First-principles data

Formula, Space group, System, Method, Remark, Mean atomic volume [A^3/atom], measured
ordered Ba₀.₈Ca₀.₂Te, I4/mmm, -, r2SCAN, -, 42, -
TiAs2O6F2, P-3, -, SCAN+rVV10, -, 14, -
bismuth oxyselenide, I4/mmm, -, SCAN, -, 19, volume = 18.49 Å³/atom (diffraction)
SnGe, P3m1, at 1.5 GPa, r2SCAN-L, -, 28, -
ordered In₀.₅Al₀.₅Se, C2/c, -, MACE-MPA-0 (machine-learned potential), -, 28, -
Mg2STe, R-3m, -, HSE06, -, 22, -
B2Ga2Al3Sb7, R3m, -, PBEsol, -, 26, -
Al₂Cu₄HfY, P6̄m2, -, r2SCAN+SOC, -, 16, -
Cd₂ZnMgSe₄, Cm, -, PBEsol, -, 26, -
Ta2W3Ge, R-3m, -, WC, -, 17, -
AgInCl4, I-4, at 1.5 GPa, HSE06, -, 28, -
chromium dinitride, P6₃/mmc, -, r2SCAN, -, 8, -
In₂MgSr, Fm3̄m, -, SOGGA11, -, 30, -
Au₂IrCd₃, P4/mmm, -, MACE-MPA-0 (machine-learned potential), doubtful: it relaxed to a cell whose proportions differ from the given one's by over 8%, 19, -
AlGa₂InN₂P₂, Pm, -, HSE06, -, 16, -
TaAuAg, P4/nmm, -, r2SCAN, -, 17, -
SnLaC, P4/nmm, -, MS2, -, 23, -
MgRhAgGa, F-43m, -, PET-OMAD-S (machine-learned potential), -, 15, -
CsK2Au3, P4/mmm, -, r2SCAN, -, 33, -
magnesium chloride, P6₃mc, -, rev-vdW-DF2, -, 22, MgCl2 (P-3m1): volume = 22.68 Å³/atom (diffraction)
Ga₄P₂AsSb, P4̄2m, -, LDA, -, 22, -
δ′-dititanium nitride, -, -, HSE06, -, 12, volume = 12.58 Å³/atom (diffraction)
Fr3CsBr4Cl4, Amm2, -, HSE06, -, 46, -
Mo₃FeV₄, Fmmm, -, HISS, -, 13, -
ZnLaAsN, R3m, -, r2SCAN+D3(BJ)-ATM+SOC, -, 20, -
WSe3, Im-3, -3% biaxial strain in the (001) plane, r2SCAN, -, 21, -
InScYN₃, Imm2, biaxially strained by -0.5% in the (001) plane, PBEsol, -, 13, -
ZnPd₂Sc, P4/mmm, -, HSE06, -, 16, -
YbBaB₂O₆, R3̄, -, r2SCAN, -, 14, -
SnAgPdZr, F4̄3m, -, AM05, -, 18, -
GaIn₂Sb₃, Imm2, -, r2SCAN, -, 33, -
Mg3Ir2PdIn3, P-62m, -, MS-PBEl, -, 18, -